DFT results

vdW-DF3-opt2 predicts that tetragonal Rh-Sn compound RhSn<sub>2</sub> in I4/mcm has a lattice constant a of 6.448 Å and a lattice constant c of 5.730 Å. When it is measured, a = 6.398, c = 5.643 Å (diffraction). r2SCAN predicts that monoclinic phosphoric acid in P2<sub>1</sub>/c has a lattice constant a of 5.767 Å, a lattice constant c of 11.638 Å and a cell angle β of 95.78 degrees. RPBE gives monoclinic Pb<sub>4</sub>(BO<sub>3</sub>)<sub>2</sub>(SO<sub>4</sub>) in P2<sub>1</sub>/c a lattice constant a of 7.443 Å, a lattice constant b of 16.221 Å, a lattice constant c of 10.088 Å and a cell angle β of 109.80 degrees. r2SCAN0 predicts that tetragonal EuIrGe<sub>3</sub> (europium iridium germanide) in I4mm has a lattice constant a of 4.431 Å and a lattice constant c of 9.989 Å. As measured, it has a = 4.43, c = 10.041 Å (tetragonal BaNiSn3-type, powder XRD). r2SCAN+U gives trigonal rubidium iron molybdate in P-3m1 a lattice constant a of 5.708 Å and a lattice constant c of 7.472 Å. When it is measured, a = 5.69, c = 7.48 Å. revPBE+D3 gives orthorhombic Ruddlesden–Popper La4310 in Cmce a lattice constant a of 5.378 Å, a lattice constant b of 27.865 Å and a lattice constant c of 5.498 Å. In the lab, it shows a = 5.413, b = 27.96, c = 5.462 Å (diffraction, on the paper's own axes). PBE+D3 predicts that triclinic KAg<sub>2</sub>SbS<sub>3</sub> in P-1 has a lattice constant a of 6.685 Å, a lattice constant b of 9.334 Å, a lattice constant c of 10.746 Å, a cell angle α of 90.13 degrees, a cell angle β of 93.25 degrees and a cell angle γ of 91.06 degrees. B3LYP gives Th3P4-type La<sub>3</sub>Te<sub>4</sub> a lattice constant a of 9.852 Å. Experiment gives it a = 9.619 Å (diffraction). optB86b-vdW predicts that CsCl-type thallium chloride has a lattice constant a of 3.814 Å. Experimentally, it has a = 3.84 Å. revPBE+D3 predicts that layered LiVO<sub>2</sub> has a lattice constant a of 2.814 Å and a lattice constant c of 14.570 Å. As measured, it has a = 2.83, c = 14.87 Å (298 K). HSE06 gives AuCu3-type TmPt<sub>3</sub> a lattice constant a of 4.049 Å. Experimentally, it has a = 4.04 Å (diffraction). vdW-DF3-opt2 gives pyrite-type MnTe2 in Pa-3 a lattice constant a of 6.500 Å. As measured, it has a = 6.95 Å (C2 (pyrite type), diffraction). PBE0 predicts that hexagonal calcium zinc oxysulfide in P6<sub>3</sub>mc has a lattice constant a of 3.758 Å and a lattice constant c of 11.412 Å. As measured, CaZnOS (P63mc) has a = 3.757 Å (hexagonal). vdW-DF2 predicts that SrB6 in Pm-3m has a lattice constant a of 4.218 Å. In the lab, SrB6 (Pm-3m) shows a = 4.19 Å (cubic hexaboride). vdW-DF-cx gives permingeatite (Cu<sub>3</sub>SbSe<sub>4</sub>) a lattice constant a of 5.659 Å and a lattice constant c of 11.249 Å. When it is measured, a = 5.654 Å. AM05 gives monoclinic hafnium oxide a lattice constant a of 5.099 Å, a lattice constant b of 5.178 Å, a lattice constant c of 5.271 Å and a cell angle β of 99.76 degrees. Measurements on it find a = 5.116, b = 5.172, c = 5.295 Å (on the paper's own axes). vdW-DF3-opt2 predicts that pyrite-type OsS2 in Pa-3 has a lattice constant a of 5.647 Å. Experimentally, it has a = 5.63 Å (C2 (pyrite type), diffraction). BEEF-vdW gives L12 TaRh<sub>3</sub> in Pm-3m a lattice constant a of 3.907 Å. Experimentally, TaRh3 (Pm-3m) has a = 3.86 Å. LAK gives cubic Na<sub>3</sub>Si<sub>17</sub> (sodium silicide) in Fd-3m a lattice constant a of 14.738 Å. As measured, it has a = 14.717 Å (single crystal, X-ray diffraction from). optB88-vdW predicts that half-Heusler TiPtSn has a lattice constant a of 6.222 Å. Measurements on TiPtSn (F-43m) find a = 6.16 Å (diffraction). r2SCAN+rVV10 gives Mn7SiO12 in I41/acd a lattice constant a of 9.420 Å and a lattice constant c of 18.643 Å. Experimentally, it has a = 9.367, c = 18.583 Å (diffraction). PBE+D3 gives tetragonal palladium(II) selenide in P4<sub>2</sub>/mbc a lattice constant a of 11.636 Å and a lattice constant c of 7.003 Å. In the lab, PdSe (P42/mbc) shows a = 11.565, c = 6.998 Å (153 K, diffraction). RPBE predicts that MnP-type PdGe in Pnma has a lattice constant a of 5.911 Å, a lattice constant b of 3.587 Å and a lattice constant c of 6.412 Å. Measurements on PdGe (Pnma) find a = 5.782, b = 3.481, c = 6.259 Å (diffraction, on the paper's own axes). BEEF-vdW predicts that θ-copper dialuminide in I4/mcm has a lattice constant a of 6.092 Å and a lattice constant c of 4.843 Å. Measurements on it find a = 6.066, c = 4.874 Å (θ (tetragonal)). MS2 gives hausmannite (manganese(II,III) oxide) a lattice constant a of 5.736 Å and a lattice constant c of 9.427 Å. Experimentally, it has a = 5.76, c = 9.46 Å (hausmannite). r2SCAN+rVV10 gives 413 MAX phase AlTi<sub>4</sub>N<sub>3</sub> a lattice constant a of 2.974 Å and a lattice constant c of 23.366 Å. Experiment gives AlTi4N3 (P63/mmc) a = 2.988, c = 23.372 Å (413 MAX phase). r2SCAN0 gives rhombohedral sodium metaborate in R-3c a lattice constant a of 11.805 Å and a lattice constant c of 6.314 Å. As measured, NaBO2 (R-3c) has a = 11.925, c = 6.439 Å (X-ray diffraction). PBEsol predicts that hexagonal Ba<sub>4</sub>Ge<sub>3</sub>S<sub>9</sub>Cl<sub>2</sub> in P6<sub>3</sub> has a lattice constant a of 9.737 Å and a lattice constant c of 11.984 Å. Experiment gives it a = 9.82, c = 12.054 Å (hexagonal). PBE gives tetragonal LaOCl in P4/nmm a lattice constant a of 4.132 Å and a lattice constant c of 6.994 Å. As measured, LaOCl (P4/nmm) has a = 4.11, c = 6.86 Å (PbFCl type). r2SCAN predicts that Tl4Nb2S11 in P-1 has a lattice constant a of 7.961 Å, a lattice constant b of 9.014 Å, a lattice constant c of 13.327 Å, a cell angle α of 72.20 degrees and a cell angle β of 89.06 degrees. PBEsol predicts that monoclinic lanthanum oxysulfate in C2/c has a lattice constant a of 14.319 Å, a lattice constant b of 4.257 Å, a lattice constant c of 8.323 Å and a cell angle β of 107.01 degrees. Measurements on it find a = 14.362, b = 4.288, c = 8.391 Å (single crystal, single-crystal diffraction, on the paper's own axes). rev-vdW-DF2 gives tetragonal zirconium germanate in I4<sub>1</sub>/a a lattice constant a of 4.892 Å and a lattice constant c of 10.615 Å. In the lab, it shows a = 4.866, c = 10.55 Å.